Computed values

| Crystal | Symmetry | Case | Functional | Remark | Result | experiment |
|---|---|---|---|---|---|---|
| B1 SiC | - | +1% biaxial strain parallel to (001) | PET-MAD-S 1.6 (machine-learned potential) | - | total energy per atom referenced to zero strain 2.479 meV per atom; mean in-plane stress σ∥ (positive = tensile) 4.667 GPa | - |
| LiAsSe₂ | C2/m | - | PET-OMAD-S (machine-learned potential) | - | formation energy per atom -0.6 eV atom⁻¹ | - |
| willemite-II Si3N4 | I-43d | - | DFT-PBEsol | - | cell parameter a 6.457 Å; theoretical density 3.461 g/cm³; average distance from each atom to its closest neighbor 1.748 Å; minimum distance from N to its nearest neighbors 1.748 Å; d_max from N to its first coordination shell 1.748 Å | Si3N4 (β, P63/m): density 3200 kg/m³ |
| SnWO₅ | Pmn2₁ | - | DFT-PBEsol | - | d_max from O to its first coordination shell 2.067 Å | - |
| GeSi₁₁ | P-4m2 | ε_biax = +3.6% in the (001) plane, all other strains zero | DFT (LDA) | - | total energy per atom referenced to zero strain 33.02 meV per atom; mean in-plane stress σ∥ (positive = tensile) 6.902 GPa | - |
| TiNbMo₂ | Imm2 | - | RPBE | - | formation energy per atom -0.1 eV atom⁻¹ | - |
| face-centered cubic Co | - | AFM stacking of FM (111) layers | DFT-r2SCAN | - | average DOS within approximately ±0.4 eV of the Fermi level 0.895 states/eV per atom; highest spin moment of any atom 1.880 μ_B; E − E(FM start) 266.8 meV per Co atom | Co (cubic close-packed (fcc), nanocrystalline, Fm-3m): ordered moment 1.8 μB (film, 21.6 nm, for Co, 300 K, SQUID magnetometry) |
| ScAl₃O₆ | R3 | - | DFT-PBEsol | doubtful | hole conductivity effective mass (directional harmonic mean) 1.055 mₑ | - |